{"compound": "orthorhombic Ru2TbP", "space_group": "Pnma, no. 62", "method": "r2SCAN", "remark": "4f levels left out", "calculated Eg [eV]": 0.00}
{"compound": "Al3BC", "space_group": "Ibca", "method": "HSE06", "calculated Eg [eV]": 0.00}
{"compound": "orthorhombic AlBe2HgCuTe5", "space_group": "C222, no. 21", "method": "SCAN", "calculated Eg [eV]": 1.21}
{"compound": "beta′-MoO3", "space_group": "P21/c", "method": "r2SCAN+U", "calculated Eg [eV]": 2.04, "experiment": "MoO3 (orthorhombic alpha-MoO3, Pnma): band gap = 3.2 eV"}
{"compound": "chalcopyrite cadmium silicon arsenide", "space_group": "I-42d, no. 122", "method": "HSE06", "calculated Eg [eV]": 1.51, "experiment": "band gap = 1.55 eV (chalcopyrite, 298 K, direct)"}
{"compound": "InB3P4", "space_group": "I-42m", "method": "DD-r2SCANH with spin-orbit coupling", "calculated Eg [eV]": 1.24}
{"compound": "orthorhombic GaFe3B4", "space_group": "Pmmm, no. 47", "method": "r2SCAN", "calculated Eg [eV]": 0.00}
{"compound": "orthorhombic Be2ZnTe3", "space_group": "Cmc2_1, no. 36", "method": "HSE06", "calculated Eg [eV]": 2.74}
{"compound": "orthorhombic Sn2HfO6", "space_group": "Pmma, no. 51", "method": "HSE06", "calculated Eg [eV]": 3.20}
{"compound": "CoRhGa2", "space_group": "Fm-3m", "method": "PBEsol", "calculated Eg [eV]": 0.00}
{"compound": "monoclinic Be2Mg4Sr3N6", "space_group": "C2/m, no. 12", "method": "HSE06", "calculated Eg [eV]": 2.76}
{"compound": "triclinic FeMg11GdSi11O36", "space_group": "P1, no. 1", "method": "HSE06", "calculated Eg [eV]": 3.66}
{"compound": "CsSb", "space_group": "Cmcm", "method": "HSE06+D3", "calculated Eg [eV]": 0.00, "experiment": "CsSb (P212121): band gap = 0.8 eV"}
{"compound": "monoclinic NbSe3Br", "space_group": "C2/m, no. 12", "method": "r2SCAN+rVV10", "calculated Eg [eV]": 0.48}
{"compound": "triclinic Ca3V12O32B", "space_group": "P1, no. 1", "method": "HSE06", "calculated Eg [eV]": 1.93}
{"compound": "SiTeSe", "space_group": "P21/c", "method": "G0W0 with spin-orbit coupling", "calculated Eg [eV]": 2.95}
{"compound": "Sr3CaHfO6", "space_group": "R-3c", "method": "HSE06", "calculated Eg [eV]": 5.55}
{"compound": "orthorhombic Sc2Mg2O5", "space_group": "Cmcm, no. 63", "method": "r2SCAN", "calculated Eg [eV]": 4.18}
{"compound": "hexagonal Nb3K2S6", "space_group": "P6_3/mcm, no. 193", "method": "r2SCAN", "calculated Eg [eV]": 0.00}
{"compound": "monoclinic BaCs2SiO4", "space_group": "C2/m, no. 12", "method": "HSE06", "calculated Eg [eV]": 4.98}
{"compound": "tetragonal EuZn7Ni8C32N32", "space_group": "I-42m, no. 121", "method": "HSEsol", "calculated Eg [eV]": 2.17}
{"compound": "tetragonal AgZr2H3", "space_group": "P4/nmm, no. 129", "method": "r2SCAN", "calculated Eg [eV]": 0.00}
{"compound": "monoclinic TaMg4Cu6AsO12", "space_group": "C2/m, no. 12", "method": "HSE06", "calculated Eg [eV]": 2.73}
{"compound": "Na2Cu2MgSi2Se6", "space_group": "C2", "method": "HSE06", "calculated Eg [eV]": 2.74}
{"compound": "orthorhombic In2BaTe4", "space_group": "Cccm, no. 66", "system": "start: r²SCAN", "method": "GW (G0W0@r2SCAN)", "calculated Eg [eV]": 2.21}
{"compound": "monoclinic Mg6K5CsF18", "space_group": "C2/m, no. 12", "method": "r2SCAN+rVV10", "calculated Eg [eV]": 8.31}
{"compound": "orthorhombic CdLiTeBr", "space_group": "Pmn2_1, no. 31", "method": "r2SCAN", "calculated Eg [eV]": 2.09}
{"compound": "rhombohedral Sc2Sr3Te2O12", "space_group": "R-3, no. 148", "method": "HSE06", "calculated Eg [eV]": 4.84}
{"compound": "TaPtAl", "space_group": "Imma", "method": "HSE06", "calculated Eg [eV]": 0.00}
{"compound": "triclinic PdNiP4", "space_group": "P-1, no. 2", "method": "HSE06", "calculated Eg [eV]": 0.85}
{"compound": "beta-silver aluminate", "method": "HSE06", "calculated Eg [eV]": 2.37, "experiment": "band gap = 2.95 eV (powder)"}
{"compound": "cubic Ba4GeP4", "space_group": "P-43n, no. 218", "method": "HSE06", "calculated Eg [eV]": 1.69}